First-principles data

Crystal & Space group & System & experiment & Method & Remark & Result \\
\hline
ZnCd₃Te₃S & Cm, #8 & - & - & DFT-r2SCAN & - & cell volume per atom 31 Å^3/atom \\
WPt₂ & Immm, #71 & uniaxial strain ε = -2.25% along [100] & - & DFT-PBEsol & - & near-Fermi-level density of states (DOS, window half-width ≈ 0.2 eV) 0.538 states/eV per atom; Fermi velocity averaged over the Fermi surface 5.908 10⁵ m/s; uniaxial stress σ (positive in tension) -11.01 GPa \\
FeTaCSe₂ & P3m1, #156 & - & - & DFT (LDA) & - & formation energy per atom -0.5 eV atom⁻¹ \\
Ta₃B₄ & Immm, #71 & - & a = 3.133 Å (on the paper's own axes), density 13.69 g/cm³ (D7b, X-ray density) & DFT-r2SCAN & - & a 3.135 Å; length of lattice vector b 3.286 Å; c 14.00 Å; crystallographic density Dx 13.49 g cm⁻³; mean nearest-neighbour (NN) spacing 2.063 Å \\
Zr₃TiN₄O₂ & Amm2, #38 & - & - & DFT-r2SCAN & - & ω_max(Γ) of the simulation cell 853.5 1/cm; enthalpy of mixing ΔH_mix from the I4/mmm end members Zr₂N₂O and Ti₂N₂O 24.31 meV/atom \\
O1-NiO₂ & - & +1.2% [11̄00]/[0001] shear strain & - & HSE06+D3 & - & mean nearest-neighbour (NN) spacing 1.846 Å; smallest first-neighbour distance of oxygen 1.846 Å; longest O bond length in the first coordination shell 1.846 Å \\
YCuAg₃Zn₂ & Fmm2, #42 & - & - & PET-OMat-S (machine-learned potential) & - & cell volume per atom 18 Å^3/atom \\
Na₃InP₂ & Ibam, #72 & biaxially strained by -2% in the (001) plane & unstrained Na3InP2 (P21/c): band gap 1.37 eV (powder, UV-Vis reflectance) & DFT-r2SCAN & - & calculated min. direct gap 1.385 eV \\
Cd₂Hg₂ZnSe₅ & Cm, #8 & biaxially strained by -1.5% in the (001) plane & - & PET-OMAD-S (machine-learned potential) & - & frequency of the lowest Γ-point optical mode (negative values denote imaginary frequencies) 19.62 1/cm \\
In₃GaN₂SbAs & Cm, #8 & - & - & DFT (LDA) & - & cell volume per atom 20 Å^3/atom \\
WMoS4 & P-6m2 & -1% uniaxial strain along [11-20] & - & PET-OMAD-S+D3(BJ) (machine-learned potential) & - & frequency of the lowest Γ-point optical mode (negative values denote imaginary frequencies) 36.40 1/cm \\
MgPt₃Se₈ & R3̄m, #166 & - & - & rVV10 & - & cell volume per atom 23 Å^3/atom \\
CaMg₂Te₃ & P3̄m1, #164 & - & - & RS-DDH & - & calculated bandgap energy 1.7 eV \\
AgNi2In & P63/mmc & - & - & SevenNet-0 (machine-learned potential) & - & formation energy per atom 0.0 eV atom⁻¹ \\
SrNiP & P-6m2 & on the lattice of SrPtP & - & AM05 & doubtful & net magnetization 0.0 μB per atom \\
Li6Br2ICl3 & P1 & - & - & DFT-PBEsol & - & formation energy per atom -1.7 eV atom⁻¹ \\
Hf2Zr3N4 & P-3m1 & - & - & DFT-HSE06 & - & near-Fermi-level density of states (DOS, window half-width ≈ 0.2 eV) 0.334 states/eV per atom \\
TiAu2Al & P63/mmc & - & - & DFT-r2SCAN & - & formation energy per atom -0.4 eV atom⁻¹ \\
Cd5MgS4Te2 & P3m1 & - & - & DFT-PBEsol & - & formation energy per atom -0.6 eV atom⁻¹ \\
CaBi₂O₄ & R3̄m, #166 & cell parameters taken from SrBi₂O₄ & - & r²SCAN+rVV10 & - & mean nearest-neighbour (NN) spacing 2.153 Å; ⟨dNN⟩ (Ca site, 6-fold coordination) 2.481 Å \\
AgHg₂AlS₄ & I4̄2m, #121 & - & - & DFT-PBEsol & - & G_Hill 17.97 GPa; E_VRH 49.45 GPa; C11 82.79 GPa; C12 59.76 GPa; C13 59.05 GPa \\
Rh₅Ni & P4/mmm, #123 & under an applied pressure of 4 GPa & - & r²SCAN+rVV10 & - & cell volume per atom 13 Å^3/atom \\
Zr₃N & P6₃22, #182 & - & - & MACE-MPA-0 (machine-learned potential) & - & frequency of the lowest Γ-point optical mode (negative values denote imaginary frequencies) 94.38 1/cm \\
MgCd2Se3 & Cc & - & - & DFT-PBEsol & - & cell volume per atom 27 Å^3/atom \\